compound  space group  case  method  result  expt.
Ba2In2Se5  Pbca  (100) surface  DFT-r2SCAN  valence band maximum below the vacuum level 5.10 eV  -
Nd2Pd2Ag  P4/mbm  -  DFT-r2SCAN  width of the photon-energy range with indefinite permittivity 0.00 eV; CIELAB chroma C*_ab 7.1; lightness index L* 76; colour coordinate a* -2; CIELAB b* 7; minimum ħω_p over polarizations 3.41 eV  -
Hf2Ti2C3  C2/m  -  DFT-r2SCAN  density 8.88 g/cm3; ΔE vs. competing phases 10 meV per atom; density of states at the Fermi level 0.34 per eV per atom  -
In₃SbTe₃  No. 214  -  DFT-HSE06  calculated bandgap 0.00 eV  -
intermetallic Ti₃Ga₂Al₃  No. 47  -  isotropic Eliashberg theory in r2SCAN  isotropic Eliashberg T_c (r2SCAN, SOC-corrected where applicable) 0.0 K  -
intermetallic DyZrSn  No. 139  -  DFT-r2SCAN  G-modulus 41 GPa; Young's modulus E 105 GPa  -
VSiO₄  No. 141  -  DFT-r2SCAN  magnetization M 0.00 μB per atom  -
ZrPd  Cmcm  compare: elements  RPBE  V_0 (RPBE) 19.67 Å3/atom; formation energy computed using the RPBE functional -0.644 eV/atom  ZrPd (Cm): formation enthalpy -122.6 kJ/mol (high-temperature mixing calorimetry at 1400 K)